Simulation summary

orthorhombic Ba1 O6 Sr1 Ti2 in Amm2
functional: PBE
formation energy: -3.15 eV/atom

monoclinic Mo7 N8 W1 in P2/m
functional: PBE
average volume per atom: 10.1 Å³ per atom

TaWRu2 in Pmmm, at 20 GPa
functional: PBEsol
density of states N(E) averaged over approximately E_F ± 0.2 eV: 0.963 states/eV per atom
average band velocity magnitude at E_F: 4.625 10⁵ m/s

rocksalt PbSe in Fm-3m, under 2 GPa
functional: r2SCAN
lattice parameter a: 6.106 Å
crystal density: 8.351 g/cm3
⟨d_NN⟩: 3.053 Å
min. Se–1NN distance: 3.053 Å
longest Se bond length in the first coordination shell: 3.053 Å
volumetric change: -3.505 %
observed: PbSe (NaCl type, Fm-3m) at ambient pressure: a = 6.117 Å (300 K); PbSe (cubic, Fm-3m) at ambient pressure: density 8.15 g/cm³

trigonal Co6 Ge3 Si3 Ti1 in P3m1
functional: RPBE
net magnetic moment μ: 0.04 μ_B/atom

monoclinic Cr3 Mo1 O8 in Pm
functional: r2SCAN+rVV10
remark: doubtful: it includes the strain energy of another functional's geometry
formation energy: -2.17 eV/atom

tetragonal Al1 In1 N2 in I-42d
functional: PET-OMat-S (machine-learned potential)
energy per atom referenced to the Cm structure: -64.20 meV/atom

Se1 Te1 W1, free-standing 2D crystal
functional: LDA
VBM depth below vacuum: 5.06 eV

rhombohedral Cr2 Se3 in R-3
functional: LDA
net magnetic moment μ: 0.00 μ_B/atom

rhombohedral BiFeO3, -0.5% (0001) biaxial strain
functional: PBE
perpendicular strain ε_⊥ along the (0001) normal: 0.363 %

orthorhombic Cd5 Hg2 Se1 Te6 in Imm2, +2% (001) biaxial strain
functional: PBE
remark: doubtful: the gap is so narrow that the bands may be crossed or inverted
calculated lowest direct bandgap: 0.043 eV

monoclinic Ge3 Ni3 Pd1 Si1 in Pm
functional: MACE-MPA-0 (machine-learned potential)
average volume per atom: 14.0 Å³ per atom

trigonal Al1 Ga2 Sb3 in P3m1
functional: SevenNet-0 (machine-learned potential)
average volume per atom: 30.2 Å³ per atom

rhombohedral Sb3 Sc1 Se1 Te2 in R3m, -2% (10-10) biaxial strain
functional: PBE
unit-cell parameter c: 38.72 Å
crystal density: 6.105 g/cm3
⟨d_NN⟩: 2.929 Å
min. Sb–1NN distance: 2.844 Å
longest Sb bond length in the first coordination shell: 3.298 Å
perpendicular strain ε_⊥ along the (10-10) normal: 2.324 %

hexagonal Co1 Sn1 Ti1 in P6_3/mmc, +1.5% (10-10) biaxial strain
functional: PET-OMAD-S (machine-learned potential)
strain energy per atom: 3.431 meV/atom
average in-plane stress (tensile positive): 2.260 GPa

In1 N1, -1.2% (11-20) biaxial strain
functional: WC
average volume per atom: 15.3 Å³ per atom
observed: unstrained In1 N1 (P63mc): volume 15.39 Å³/atom (diffraction)

trigonal Al2 C3 Hf8 N3 in P-3m1
functional: r2SCAN
remark: doubtful: it includes the strain energy of another functional's geometry
formation energy: -1.33 eV/atom

monoclinic B1 Ga1 N4 Sc2 in Pm
functional: r2SCAN
m_e*: 0.83 m_e

trigonal Ge1 Se10 Sn4 in P-3m1, +1.2% axial strain in the [1-100] direction
functional: PBEsol+D3
calculated band gap: 0.00 eV

SiGeO4 in P63mc
functional: SevenNet-0 (machine-learned potential)
formation energy: -2.19 eV/atom

orthorhombic Pt3 Si2 Zn3 in Pmmm, under 8 GPa
functional: PBEsol
average volume per atom: 13.4 Å³ per atom

La2RuScO6 in I4/m
functional: r2SCAN
average volume per atom: 12.8 Å³ per atom

monoclinic C4 Hf2 W1 Zr1 in C2/m
functional: PET-OMat-S (machine-learned potential)
formation energy: -0.74 eV/atom

hexagonal I2 Mo1 P2 W1 in P-6m2
functional: PBE+D3(BJ)
lattice parameter a: 3.362 Å
unit-cell parameter c: 12.22 Å
crystal density: 8.268 g/cm3
⟨d_NN⟩: 2.616 Å
min. W–1NN distance: 2.441 Å
longest W bond length in the first coordination shell: 2.441 Å

orthorhombic Ge1 O8 Si1 Sn2 in Pmmm, +2% (100) biaxial strain
functional: rigid-ion Morse (force field)
strain energy per atom: 10.97 meV/atom
average in-plane stress (tensile positive): 8.083 GPa

GaAs in Fm-3m, on the lattice of InAs
functional: PBEsol
density of states N(E) averaged over approximately E_F ± 0.2 eV: 0.677 states/eV per atom
average band velocity magnitude at E_F: 8.614 10⁵ m/s

tetragonal In1 Se1 in I4/mcm, -2% axial strain in the [001] direction
functional: PBEsol
strain energy per atom: 2.261 meV/atom
uniaxial normal stress (compression negative): -1.364 GPa

fluorite-type CoSi2, (111) biaxial strain, ε_∥ = -1.5%, ε_⊥ = 0
functional: r2SCAN
⟨d_NN⟩: 2.275 Å
min. Co–1NN distance: 2.275 Å
longest Co bond length in the first coordination shell: 2.287 Å

α-Ti, +2.4% (0001) biaxial strain
functional: WC
density of states N(E) averaged over approximately E_F ± 0.2 eV: 1.092 states/eV per atom
average band velocity magnitude at E_F: 2.663 10⁵ m/s

trigonal Mg3 S2 Te1 in P3m1
functional: LDA
frequency of the lowest Γ-point optical mode (negative values denote imaginary frequencies): 43.13 cm-1

D023 TiAl3
functional: PBE
formation energy: -0.41 eV/atom
observed: TiAl3 (DO22, I4/mmm): formation enthalpy -146.4 kJ/mol (298 K)

tetragonal I3 K1 Sr1 in P4/mbm
functional: PBE
average volume per atom: 49.8 Å³ per atom